Simulation summary

Crystal & Space group & System & Functional & Remark & Volume [Å³/atom] & experimental value \\
\hline
BaPtAu₄ & #65 & at 4 gigapascals & PBEsol & - & 20 & - \\
TiMoSb & I4mm & - & PBEsol & - & 17 & - \\
wurtzite AlAs & #186 & - & GFN1-xTB (tight binding) & - & 22 & AlAs (F-43m): volume 22.67 Å³/atom (diffraction) \\
LaYCo & #71 & at 8 gigapascals & PBEsol & - & 22 & - \\
Co3NiGa4Ge4 & I-42m & - & PET-OMat-S (machine-learned potential) & not the ground state & 15 & - \\
BeCd₃S₃Se & #156 & at 1 gigapascals & SG4 & - & 22 & - \\
TiNb₇ & #123 & - & HSE06 & - & 18 & - \\
AlTe & #160 & at 8 gigapascals & r²SCAN+D3(BJ) & - & 26 & - \\